DFT results

GFN1-xTB (tight binding) gives a sheet of CuBr (remark: doubtful) a m_h* (harmonic average over directions) of 5.347 mₑ.

rVV10 gives AlBN2 (Pmm2) an electron band mass of 0.47 mₑ.

r2SCAN gives α-cobalt sulfate (under an applied pressure of 3 GPa) a min. optical phonon freq. at Γ (imag. as negative) of 51.25 cm-1.

MS2 gives AuCu (Pm-3m) (remark: doubtful: it includes the strain energy of another functional's geometry) an energy relative to the P-6m2 phase of -85.23 meV/atom.

r2SCAN gives NiAg (R-3m) (remark: doubtful: it includes the strain energy of another functional's geometry) an energy relative to the Cmmm phase of -41.40 meV/atom.

SevenNet-0 (machine-learned potential) predicts that HfMo2Cr (P2/m) (remark: doubtful: it relaxed to a cell whose proportions differ from the given one's by over 8%) has a V/N of 16 A^3/atom.

r2SCAN gives ordered Hf0.125Ti0.875Si (Pm) (-1% [010] uniaxial strain) a V/N of 15 A^3/atom.

GW (G₀W₀@PBE) predicts that bismuth antimonate (Cmmm) has a calculated E_g (direct) of 2.709 eV.

r2SCAN gives ordered Ge0.875Sn0.125 (Cm) (remark: doubtful: it includes the strain energy of another functional's geometry) a formation energy from the elements of 0.0 eV per atom.

LDA predicts that CdZn3S3Se (Cm) (remark: doubtful: it includes the strain energy of another functional's geometry) has a formation energy from the elements of -0.7 eV per atom.

PBEsol gives Sr2HfTiO6 (I4/m) (-3% biaxial strain in the (001) plane) a lattice parameter a of 5.432 Å, a c of 8.208 Å, a ρ of 6.822 g/cm^3, a ⟨d_NN⟩ of 2.070 Å, a minimum first-shell distance around O of 1.912 Å and a longest O bond length in the first coordination shell of 2.085 Å.

PBEsol gives a sheet of Sb4S3SeTe2 (uniaxially strained by +4% along a shortest lattice vector, transverse dimensions unchanged) a calculated E_g (direct) of 0.870 eV.

PBEsol gives InGa3Al2P6 (R3) (-1% uniaxial strain along [1-100]) a m_h* (harmonic average over directions) of 0.299 mₑ, an E_strain of 0.857 meV/atom and a σ (uniaxial, tension positive) of -1.253 GPa.

LDA gives NbMo2WSe8 (Pmm2) (+1.5% biaxial strain in (010), no Poisson relaxation) a DOS near E_F (about ±0.4 eV) of 0.337 states/eV per atom.

As measured, PbSe (Fm-3m) has a volume of 28.67 Å³/atom (298 K, diffraction). GFN1-xTB (tight binding) gives rock-salt PbSe (Fm-3m) a V/N of 26 A^3/atom.

PBEsol gives magnesium silicon nitride (P-6m2) (in the MgGeN2 lattice) (remark: doubtful) a DOS near E_F (about ±0.2 eV) of 0.034 states/eV per atom.

PBE gives NiCr2Se4 (Fd-3m) (-0.75% [001] uniaxial strain) (remark: doubtful) a V/N of 19 A^3/atom.

WC predicts that Co3N4 (Fd-3m) has a DOS near E_F (about ±0.4 eV) of 0.764 states/eV per atom.

SevenNet-0 (machine-learned potential) gives anatase-type zirconia (I4_1/amd) a min. optical phonon freq. at Γ (imag. as negative) of 130.8 cm-1.

PBE gives layered perovskite strontium pyroniobate (Cmc2_1) (remark: doubtful: it includes the strain energy of another functional's geometry) a formation energy from the elements of -2.9 eV per atom.

Measurements on unstrained LiO (P63/mmc) find a highest zone-centre phonon of 790 cm⁻¹ (powder, Raman). PBE predicts that hexagonal LiO (P63/mmc) (+1.6% uniaxial strain along [11-20], other dimensions held) (remark: without LO-TO splitting) has an ω_max(Γ) of 798 cm-1.

PBEsol gives niobium phosphide (I4_1md) ((001) plane strained biaxially by -1%) a V/N of 15 A^3/atom.

PBEsol gives Nb2CN (Pmmn) (+2% uniaxial strain along [001], other dimensions held) a ⟨d_NN⟩ of 2.192 Å, a minimum first-shell distance around Nb of 2.189 Å and a longest Nb bond length in the first coordination shell of 2.289 Å.

PBE gives ordered InP0.75As0.25 (Amm2) a lattice parameter a of 4.253 Å, a lattice constant b of 8.509 Å, a c of 12.04 Å, a ρ of 4.781 g/cm^3 and a ⟨d_NN⟩ of 2.593 Å.